formula  symmetry  system  functional  remark  mean atomic volume [A^3/atom]  experimental value
ordered Hg0.5Mg0.5S0.25Te0.5Se0.25  Amm2, No. 38  -  vdW-DF-cx  -  30.3  -
ScPt6Al  P4/mmm, No. 123  -  hybrid DFT (HSE06)  -  15.1  -
HfAuCu4  F-43m, No. 216  +1% equibiaxial strain in (001)  DFT (PBEsol)  -  13.6  -
Al7As5Sb2  R3m, No. 160  pressurized to 3 GPa  hybrid DFT (HSE06)  -  23.7  -
In4Al2NAs5  Pm  -  DFT (r2SCAN)  -  24.1  -
Si2Ge3C  Imm2  +0.5% biaxial strain in the (001) plane  GFN1-xTB (tight binding)  -  19.6  -
GeSi7  R3  -  DFT (PBEsol)  -  18.3  -
La2Ni8PtSi  Immm, No. 71  -  HISS  -  14.4  -
InGa2Al3Sb6  P3m1, No. 156  +2% equibiaxial strain in (11-20)  PET-MAD-S 1.6+D3(BJ) (machine-learned potential)  -  30.5  -
RbBeCl3  Cmc21, No. 36  -  DFT (PBEsol)  -  27.0  -
Fe2PtPd  P4/mmm, No. 123  +1.6% equibiaxial strain in (001)  HISS  doubtful: it relaxed to a cell whose proportions differ from the given one's by over 8%  15.0  -
Au3NbSe4  P-43m, No. 215  -  SCAN  -  26.5  -
Ag2HgGeTeSSe2  P1  -  DFT (PBEsol)  -  26.1  -
HP-clinoenstatite magnesium metasilicate  -  -  MS1  -  10.2  MgSiO3 (Pbca): volume = 10.43 Å³/atom (diffraction)
alpha-rubidium azide  -  -  PET-OMAD-S (machine-learned potential)  -  18.2  -
Hf2W3VC6  P3m1, No. 156  -  r2SCAN+SOC  -  10.7  -
Nb2Ag  P4/nmm, No. 129  -  MS-PBEl  -  17.6  -
Cs3KLi4O4  P1  -  SevenNet-l3i5 (machine-learned potential)  -  25.8  -
CaLa2Ni2  P2/m, No. 10  -  HSEsol  -  26.0  -
ordered Hf0.5Ti0.5Se2  C2/c, No. 15  -  SCAN+rVV10  -  23.6  -
HfCu2Si2  I4/mmm  -  MS0  -  13.8  -
Fe6InSi  P4/mmm, No. 123  -  DFT (PBEsol)  -  11.8  -
zinc telluride  R3m, No. 160  -  DFT (PBEsol)  -  27.9  ZnTe (F-43m): volume = 28.22 Å³/atom (diffraction)
AlHf4N4  I4/m  at 16 GPa  DFT-LDA  -  11.1  -